Computed values

formula; symmetry; case; experiment; method; result
Mo2Ti2C3; R-3m; -; -; PET-OMat-S (machine-learned potential); softest optical mode frequency at q = 0 (negative if unstable) 40.92 cm^-1
terbium oxysulfide; I4/mmm; -; Tb2O2S (P-3m1): formation enthalpy = -1763 kJ/mol (powder, average of compiled experimental values); SevenNet-l3i5 (machine-learned potential); formation enthalpy -3.1 eV/atom
SnZn2Fe3; P-3m1; -; -; DFT-PBEsol; volume per atom 13 Å³/atom
ZrLiCsF6; P312; +3% equibiaxial strain in (0001); -; DFT-HSE06; calculated band-gap energy 9.1 eV
Cu7Rh3; Cm; -; -; DFT-r2SCAN; formation enthalpy 0.0 eV/atom
RuTiBa4O8; Cmmm; [010] axis strained uniaxially by -1.5%; -; DFT-PBEsol; net spin moment 0.1 Bohr magnetons per atom
Sc4AsTe4; I4/m; -; -; vdW-DF-C09; calculated band-gap energy 0.0 eV
VZnGa; P63/mmc; -; -; DFT-HSE06; net spin moment 0.7 Bohr magnetons per atom